Simulation summary

Si-I; GGA-PBEsol; volume 20.0 Å³/atom; vs measured: volume 20.02 Å³/atom (298 K, diffraction)
ZrCl₃ (P6₃/mcm, No. 193), -3.6% isotropic strain within the (101̄0) plane; PBE+D3(BJ); volume 24.4 Å³/atom; vs measured: unstrained ZrCl3 (C2/m): volume 40.84 Å³/atom (diffraction)
K2TaNbO6 (R3m), -3% biaxial strain in the (11-20) plane; r²SCAN; volume 12.4 Å³/atom
ordered Mg₀.₅Cd₀.₅S₀.₇₅Se₀.₂₅ (Cmmm, No. 65), -2% isotropic strain within the (010) plane; PET-OMAD-S (machine-learned potential); volume 18.9 Å³/atom
BaFCl (P4/nmm); DFT-LDA; volume 21.7 Å³/atom; vs measured: volume 23.56 Å³/atom (diffraction)
ordered In₀.₂₅Ga₀.₇₅N (Cm, No. 8), +3% isotropic strain within the (100) plane; DFT-LDA; volume 12.5 Å³/atom
ScFe₆Ge₆ (P6/mmm, No. 191); PET-OMat-S (machine-learned potential); volume 13.8 Å³/atom; vs measured: volume 13.66 Å³/atom (diffraction)
CuInSn (I4mm, No. 107); AM05; volume 20.1 Å³/atom